| compound | symmetry | system | functional | remark | result | measured |
|---|---|---|---|---|---|---|
| CoAu5 | Cmmm | - | EAM (force field) | not the ground state | Hill shear modulus 36.18 GPa; E$_{VRH}$ 101.6 GPa; Hill-averaged Poisson ratio 0.404; longitudinal sound speed in the polycrystalline material 3.524 km/s; speed of sound (shear waves, polycrystal) 1.415 km/s; θ$_{D}$ from elastic constants 189.4 K | - |
| GaAlAu$_{2}$O$_{4}$ | R-3m | same cell size and shape as Ag$_{2}$AlGaO$_{4}$ | DFT-PBEsol | - | Hill shear modulus 67.34 GPa; E$_{VRH}$ 180.5 GPa; elastic stiffness coefficient c$_{11}$ 294.1 GPa; elastic stiffness coefficient c$_{12}$ 107.5 GPa; elastic stiffness coefficient c$_{13}$ 112.6 GPa | - |
| Nb3HfSi2Sn2 | P-6m2 | - | PET-OMat-S (machine-learned potential) | - | Hill shear modulus 62.88 GPa; E$_{VRH}$ 161.8 GPa; elastic stiffness coefficient c$_{11}$ 173.6 GPa; elastic stiffness coefficient c$_{12}$ 88.27 GPa; elastic stiffness coefficient c$_{13}$ 108.2 GPa; elastic stiffness coefficient c$_{33}$ 190.0 GPa | - |
| LiCsTeBr$_{4}$Cl$_{2}$ | C2 | - | DFT-r2SCAN | - | Hill shear modulus 4.43 GPa; E$_{VRH}$ 11.82 GPa; Hill-averaged Poisson ratio 0.335; longitudinal sound speed in the polycrystalline material 2.328 km/s; speed of sound (shear waves, polycrystal) 1.161 km/s | - |
| Zn$_{4}$HgS$_{5}$ | I-4 | - | PET-OMat-S+D3(BJ) (machine-learned potential) | - | Hill shear modulus 29.12 GPa; E$_{VRH}$ 76.94 GPa; elastic stiffness coefficient c$_{11}$ 102.9 GPa; elastic stiffness coefficient c$_{12}$ 51.71 GPa; elastic stiffness coefficient c$_{13}$ 60.33 GPa; elastic stiffness coefficient c$_{33}$ 94.99 GPa | - |
| TaW6Ru | P4/mmm | - | PET-OMat-S (machine-learned potential) | - | Hill shear modulus 118.4 GPa; E$_{VRH}$ 310.7 GPa; elastic stiffness coefficient c$_{11}$ 436.6 GPa; elastic stiffness coefficient c$_{12}$ 194.5 GPa; elastic stiffness coefficient c$_{13}$ 200.3 GPa; elastic stiffness coefficient c$_{33}$ 419.0 GPa | - |
| Ti3S | P6322 | on the lattice of Zr3S | SevenNet-0 (machine-learned potential) | doubtful: it relaxed to a cell whose proportions differ from the given one's by over 8% | Hill shear modulus 16.90 GPa; E$_{VRH}$ 42.26 GPa; elastic stiffness coefficient c$_{11}$ 43.20 GPa; elastic stiffness coefficient c$_{12}$ 21.12 GPa; elastic stiffness coefficient c$_{13}$ 14.13 GPa; elastic stiffness coefficient c$_{33}$ 71.79 GPa | - |
| cubic TaKO$_{3}$ | - | - | PET-OMat-S (machine-learned potential) | - | Hill shear modulus 120.9 GPa; E$_{VRH}$ 297.7 GPa; elastic stiffness coefficient c$_{11}$ 407.8 GPa; elastic stiffness coefficient c$_{12}$ 72.94 GPa; elastic stiffness coefficient c$_{44}$ 97.03 GPa; Hill-averaged Poisson ratio 0.231 | shear modulus = 124 GPa, Young's modulus = 316 GPa, C11 = 431 GPa (cubic, single crystal, 298 K), C12 = 102.7 GPa (cubic perovskite, single crystal, Brillouin scattering), C44 = 107.1 GPa, Poisson's ratio = 0.27 |
| V4MnIr5 | P4/mmm | - | MACE-MPA-0 (machine-learned potential) | - | Hill shear modulus 112.3 GPa; E$_{VRH}$ 289.6 GPa; elastic stiffness coefficient c$_{11}$ 410.6 GPa; elastic stiffness coefficient c$_{12}$ 70.21 GPa; elastic stiffness coefficient c$_{13}$ 180.7 GPa; elastic stiffness coefficient c$_{33}$ 404.2 GPa | - |
| In$_{5}$AgLa | P4/mmm | - | PET-MAD-S 1.6 (machine-learned potential) | - | Hill shear modulus 18.58 GPa; E$_{VRH}$ 49.57 GPa; elastic stiffness coefficient c$_{11}$ 75.70 GPa; elastic stiffness coefficient c$_{12}$ 26.92 GPa; elastic stiffness coefficient c$_{13}$ 41.44 GPa; elastic stiffness coefficient c$_{33}$ 79.68 GPa | - |
| CO2 | Pa-3 | - | vdW-DF-cx | - | Hill shear modulus 4.91 GPa; E$_{VRH}$ 12.87 GPa; elastic stiffness coefficient c$_{11}$ 14.79 GPa; elastic stiffness coefficient c$_{12}$ 9.51 GPa; elastic stiffness coefficient c$_{44}$ 7.44 GPa | Young's modulus = 13.12 GPa (solid, 80 K) |
| Co4PtFe | Pmm2 | - | EAM (force field) | - | Hill shear modulus 50.20 GPa; E$_{VRH}$ 137.7 GPa; Hill-averaged Poisson ratio 0.371; longitudinal sound speed in the polycrystalline material 4.607 km/s; speed of sound (shear waves, polycrystal) 2.086 km/s; θ$_{D}$ from elastic constants 308.7 K | - |
| AuSb3O6 | P2/m | on the lattice of AuBi3O6 | DFT-PBEsol | - | Hill shear modulus 24.71 GPa; E$_{VRH}$ 66.18 GPa; Hill-averaged Poisson ratio 0.339; longitudinal sound speed in the polycrystalline material 3.765 km/s; speed of sound (shear waves, polycrystal) 1.856 km/s; θ$_{D}$ from elastic constants 250.2 K | - |
| Ag$_{2}$Co$_{3}$Ti$_{2}$ | R3m | - | EAM (force field) | - | Hill shear modulus 47.61 GPa; E$_{VRH}$ 128.1 GPa; elastic stiffness coefficient c$_{11}$ 217.3 GPa; elastic stiffness coefficient c$_{12}$ 103.6 GPa; elastic stiffness coefficient c$_{13}$ 91.25 GPa; elastic stiffness coefficient c$_{33}$ 237.3 GPa | - |
| AlCdPt$_{6}$ | P4/mmm | same cell size and shape as Pt$_{6}$InAl | PET-OMat-S (machine-learned potential) | - | Hill shear modulus 50.53 GPa; E$_{VRH}$ 139.2 GPa; elastic stiffness coefficient c$_{11}$ 222.0 GPa; elastic stiffness coefficient c$_{12}$ 174.8 GPa; elastic stiffness coefficient c$_{13}$ 165.9 GPa; elastic stiffness coefficient c$_{33}$ 238.8 GPa | - |
| Al$_{3}$K$_{2}$ | I4/mmm | - | PET-OMat-S (machine-learned potential) | - | Hill shear modulus 15.12 GPa; E$_{VRH}$ 37.34 GPa; elastic stiffness coefficient c$_{11}$ 70.31 GPa; elastic stiffness coefficient c$_{12}$ 6.89 GPa; elastic stiffness coefficient c$_{13}$ 9.67 GPa; elastic stiffness coefficient c$_{33}$ 31.10 GPa | - |